Simulation summary

Within HSE06 hybrid DFT, CaMnOS (space group Cmc2$_{1}$) (remark: not the ground state) is found to have a heat of formation of -2.11 eV per atom. UAuSn (space group P6$_{3}$/mmc) was studied in DFT-LDA (remark: doubtful: it includes the strain energy of another functional's geometry), where its heat of formation equals -0.15 eV per atom. In experiments on Pt2Al (Pmma), the formation enthalpy is -264 kJ/mol (quoted from the de Boer 1988 and Pretorius 1991 compilations). Pt$_{2}$Al (space group Pnma) was studied in mBEEF (remark: doubtful: it includes the strain energy of another functional's geometry), where its heat of formation equals -0.98 eV per atom. Y4Ni8AlGaGe6 (space group I-42m) was studied in DFT (PBEsol), where its heat of formation equals -0.76 eV per atom. ordered Mg$_{0.25}$Hg$_{0.25}$Zn$_{0.5}$Te$_{0.25}$Se$_{0.75}$ (space group Cm) was studied in PET-OMat-S+D3(BJ) (machine-learned potential), where its heat of formation equals -0.59 eV per atom. Within r2SCAN meta-GGA, ordered Ba$_{1.5}$Sr$_{0.5}$InGaO$_{5}$ (space group P1) (remark: doubtful: it includes the strain energy of another functional's geometry) is found to have a heat of formation of -2.50 eV per atom. CrTiZrN$_{3}$ (space group I4mm) was studied in PET-OMat-S (machine-learned potential), where its heat of formation equals -1.29 eV per atom. SrPdNiGa$_{5}$ (space group Imm2) was studied in DFT-LDA (remark: doubtful: it includes the strain energy of another functional's geometry), where its heat of formation equals -0.51 eV per atom. Within DFT (PBEsol), KGeF$_{2}$Cl (space group P2$_{1}$/m) is found to have a heat of formation of -2.09 eV per atom. Within DFT (PBEsol), Zr$_{8}$Pd$_{5}$Pt$_{3}$Sn$_{2}$Ge$_{2}$Si$_{4}$ (space group Cm) is found to have a heat of formation of -0.90 eV per atom. TaPtSi (space group Pnma) was studied in r2SCAN+SOC, where its heat of formation equals -0.74 eV per atom. Within HSE06+D3(BJ), ordered Hf$_{0.25}$Zr$_{0.25}$Ti$_{0.5}$SSe (space group C2/m) is found to have a heat of formation of -1.54 eV per atom.